When unstrained TiN (rock-salt, Fm-3m) is measured, the bulk modulus is 318 GPa. We ran WC on TiN (Fm-3m) (on the lattice of InN) and found that its bulk modulus is 49 GPa. When a sheet of Bi2As2SeTe5 (on the lattice of Bi2Sb2SeTe5) is calculated with optB86b-vdW (remark: doubtful), the electron affinity is 4.75 eV. When cubic InAlO<sub>3</sub> (Pm-3m, cubic) is calculated with DFT (PBEsol), the density of states within about 0.2 eV of the Fermi level is 0.270 states/eV per atom. When Sn2ZrS5Se (P3m1) is calculated with hybrid DFT (HSE06), the theoretical smallest direct gap is 1.885 eV. We ran revPBE on Ga3InN4 (P-43m) and found that its bulk modulus is 145 GPa. When Ga5AlN6 (Cm) is calculated with DFT (PBE), the hole mass (harmonic mean over directions) is 0.446 m_e. We ran DFT (PBEsol) on LiPtAgGa (F-43m) (remark: without LO-TO splitting) and found that its top optical phonon is 360 cm-1. We ran DFT (PBE) on rhombohedral SrSnO<sub>2</sub> (R3m, rhombohedral) and found that its static permittivity is 17.4. When monoclinic MgCrSi (C2, monoclinic) is calculated with DFT (PBE) (remark: doubtful: it includes the strain energy of another functional's geometry), the energy of formation is 0.20 eV/atom. We ran DFT (PBE) on orthorhombic ordered BaZrSe<sub>1.5</sub>Te<sub>1.5</sub> (Amm2, orthorhombic) and found that its density of states within about 0.2 eV of the Fermi level is 0.242 states/eV per atom. When monoclinic La<sub>3</sub>YO<sub>6</sub> (Pm, monoclinic) is calculated with BLYP (remark: doubtful), the mean electron mass is 1.81 m_e. When potarite (PdHg) (+4.5% biaxial strain in the (001) plane, other dimensions held) is calculated with PET-OMat-S (machine-learned potential) (remark: without LO-TO splitting), the top optical phonon is 110 cm-1. We ran DFT (PBE) on CoSbS (P213) (-1.5% uniaxial strain along [001]) and found that its mean electron mass is 3.26 m_e. When Cs<sub>2</sub>AgSbCl<sub>6</sub> double perovskite is calculated with DFT (PBE), the mean electron mass is 0.35 m_e. In the lab, SiO2 (P3221) shows a volume of 12.57 Å³/atom (diffraction). When tetragonal SiO<sub>2</sub> (I4<sub>1</sub>/amd, tetragonal) is calculated with DFT (PBE), the volume is 8.9 Å³/atom. When Sr2ZrFeO6 (Fm-3m) is calculated with DFT (PBE) (remark: doubtful), the density is 5.565 g/cm³, the mean distance to the nearest neighbour is 2.093 Å, the lattice constant a is 7.933 Å and the mean distance from the Sr site to its 12 nearest neighbours is 2.806 Å. When tetragonal IrRhAl<sub>2</sub> (P4/mmm, tetragonal) is calculated with DFT (r2SCAN) (remark: without LO-TO splitting), the top optical phonon is 431 cm-1. When monoclinic TaMo<sub>3</sub>CN (Cm, monoclinic) (+2.25% biaxial strain in the (001) plane) is calculated with DFT (r2SCAN), the density of states within about 0.2 eV of the Fermi level is 0.585 states/eV per atom, the energy relative to the unstrained cell is 15.54 meV/atom and the mean in-plane stress, positive in tension is 7.939 GPa. Experimentally, WO3 (P21/c) has a formation enthalpy of -199 kcal/mol. When tetragonal WO<sub>3</sub> (P4/ncc, tetragonal) is calculated with DFT (r2SCAN) (remark: doubtful: it includes the strain energy of another functional's geometry), the energy of formation is -2.26 eV/atom. Measurements on InP (P63mc) find an electron mass of 0.078 m_e (nanostructure, along c, magneto-photoluminescence up to 29 T). We ran DFT (PBEsol) on WZ InP and found that its mean electron mass is 0.05 m_e. When cubic antiperovskite Ca<sub>3</sub>NP is calculated with MACE-MPA-0 (machine-learned potential), the bulk modulus is 69 GPa. We ran DFT (PBE) on orthorhombic Fe<sub>2</sub>CoNi (Pmmm, orthorhombic) and found that its net moment is 1.65 μB/atom. We ran revPBE on monoclinic PtCuAl<sub>2</sub> (P2/m, monoclinic) and found that its density of states within about 0.2 eV of the Fermi level is 0.318 states/eV per atom and its mean Fermi velocity is 7.498 10⁵ m/s. When cubic Cs<sub>2</sub>NaFeF<sub>6</sub> (Fm-3m, cubic) is calculated with optB88-vdW, the largest spin moment on one atom is 4.115 μB. When hexagonal SnS (P6<sub>3</sub>/mmc, hexagonal) is calculated with LDA (VWN), the density of states within about 0.2 eV of the Fermi level is 0.184 states/eV per atom and the mean Fermi velocity is 5.979 10⁵ m/s. We ran PET-MAD-S 1.6 (machine-learned potential) on hexagonal K<sub>4</sub>PCl (P-6m2, hexagonal) and found that its shear modulus (Hill average) is 6.90 GPa, its Young's modulus (Hill average) is 18.04 GPa, its elastic constant C11 is 33.34 GPa, its elastic constant C12 is 25.99 GPa, its elastic constant C13 is 3.23 GPa and its elastic constant C33 is 21.68 GPa. We ran DFT (PBE) on NiZn2O3 (Cm) (remark: not the ground state) and found that its net moment is 0.00 μB/atom. We ran rev-vdW-DF2 on tetragonal ordered Sn<sub>0.5</sub>Ge<sub>0.5</sub>O (P4/nmm, tetragonal) (+4.5% biaxial strain in the (001) plane, other dimensions held) and found that its mean distance to the nearest neighbour is 2.212 Å, its shortest distance from O to its first shell of neighbours is 2.159 Å and its longest distance from O to its first shell of neighbours is 2.264 Å. When tetragonal Sr2RuSnO6 (P4/mmm, no. 123) is calculated with DFT (LDA), the lattice constant a is 5.649 Å, the lattice constant c is 3.866 Å, the density is 6.609 g/cm³ and the mean distance to the nearest neighbour is 2.119 Å. We ran DFT (PBEsol) on monoclinic In<sub>2</sub>SiGeO<sub>7</sub> (Cm, monoclinic) (+1.6% uniaxial strain along [001]) and found that its longest distance from O to its first shell of neighbours is 1.764 Å and its mean transverse strain is -0.544 %. In experiments on YSb (Fm-3m), the volume is 29.28 Å³/atom (diffraction). When rock-salt YSb (Fm-3m) is calculated with LAK, the volume is 31.1 Å³/atom. When orthorhombic AlB<sub>5</sub>N<sub>6</sub> (Amm2, orthorhombic) is calculated with GFN1-xTB (tight binding) (remark: doubtful: it relaxed to a cell whose proportions differ from the given one's by over 8%), the theoretical smallest direct gap is 1.799 eV.